Computed values

Q: What does HSE06 give for GaScAl2N4 (space group I-4m2)?
A: The computed direct band gap is 3.280 eV.

Task: estimate the HSE06 result for trigonal CaBiAsO$_6$ (space group P312).
Answer: computed direct band gap 3.552 eV and hole effective mass m$_h$* harmonically averaged over directions 4.647 m_e

Task: estimate the GFN1-xTB (tight binding) result for karrooite (MgTi2O5) (space group Cmcm) (-0.8% biaxial strain in the (010) plane).
Answer: computed direct band gap 1.803 eV
When unstrained MgTi2O5 (Cmcm) is measured, the band gap is 3.6 eV (298 K).

Q: What does evGW@r²SCAN give for orthorhombic InOBr (space group Pmmn)?
A: The computed direct band gap is 4.805 eV.

Task: estimate the HSE12 result for trigonal ScAgSe$_2$ (space group P-3m1) (under biaxial strain of +2.25% in the (10-10) plane, other dimensions fixed).
Answer: computed direct band gap 2.758 eV

Task: estimate the mTASK result for orthorhombic CuAgSb$_2$Se$_4$ (space group Pmn2$_1$).
Answer: computed direct band gap 1.109 eV

Q: What does HSE06 give for monoclinic Hg$_2$TlAlCl$_4$ (space group Cm)?
A: The computed direct band gap is 2.138 eV.

Task: estimate the rVV10 result for triclinic C$_9$H$_5$N (space group P-1) (biaxially strained by +0.75% in the (001) plane).
Answer: computed direct band gap 2.862 eV

Task: estimate the PBEsol result for cubic K$_2$SnCl$_6$ (space group Fm-3m) ([110] axis strained uniaxially by -2.25%).
Answer: computed direct band gap 2.255 eV

Task: estimate the HSE06@PBE result for orthorhombic Ge$_2$N$_2$O (space group Imm2) (under biaxial strain of +2% in the (100) plane, other dimensions fixed).
Answer: computed direct band gap 4.112 eV

Q: What does HSE06@PBE give for monoclinic MoSeTe (space group Cm) (biaxially strained by -1% in the (100) plane) (remark: doubtful: the step to a band edge, which was taken from another method's bands, may not hold here)?
A: The computed direct band gap is 1.358 eV.

Q: What does r²SCANh give for zircon ScVO$_4$ ([001] axis strained uniaxially by -3.6%)?
A: The computed direct band gap is 4.093 eV and the median optical transition energy E$_{med}$ is 7.998 eV.
As measured, unstrained ScVO4 (I41/amd) has an optical gap of 3.49 eV (77 K, lowest band of the luminescence excitation spectrum).